DFT results

formula, symmetry, system, method, remark, result, measured
Mo3As, Pm-3n, -, DFT-LDA, -, formation energy from the elements -0.07 eV/atom, -
TiNiCuAl, F-43m, -1% biaxial strain in the (001) plane, DFT (PBEsol), without LO-TO splitting, highest-frequency Γ mode without LO–TO splitting 321 cm^-1, -
BaAl2O4, Ama2, -1% biaxial strain in the (001) plane, rigid-ion Morse (force field), -, E_strained − E_unstrained 1.541 meV atom⁻¹; mean in-plane stress (negative in compression) -1.713 GPa, -
RbSr2Ca3, P4/mmm, -, PBEsol+D3(BJ), -, formation energy from the elements 0.08 eV/atom, -
Ga2AlSb3, P3m1, -, r²SCAN+D3(BJ), -, theoretical energy band gap 0.66 eV, -
Sr2PdCu, R3m, -1% biaxial strain in the (11-20) plane, CHGNet 0.3.0 (machine-learned potential), -, atomic volume 31.5 Å³ per atom, -
delafossite copper(I) aluminate, R-3m, -, HSE06+BSE, doubtful: the reference from which the result counts may be unsound, binding energy of the lowest Q = 0 exciton 0.548 eV, -
CrB-type CaSi, Cmcm, "-3% uniaxial strain along [100], other dimensions held", DFT (PBEsol), -, electrical resistivity at 300 K 27.2 micro-ohm cm, "unstrained CaSi (CrB type, Cmcm): resistivity 61.8 μΩ cm (300 K, four-point van der Pauw)"
CaOsRuO6, P312, -, GW (G0W0 from r²SCAN), -, theoretical energy band gap 0.44 eV, -
Co3Ni, Pm-3m, -, EAM (force field), -, atomic volume 11.1 Å³ per atom, -
TaNb6Au, Pm-3, -, HSE06 hybrid DFT, -, theoretical energy band gap 0.00 eV, -
FeB-type hafnium monosilicide, -, -, r²SCAN+rVV10, doubtful: it includes the strain energy of another functional's geometry, formation energy from the elements -0.88 eV/atom, formation enthalpy -142 kJ/mol (298 K)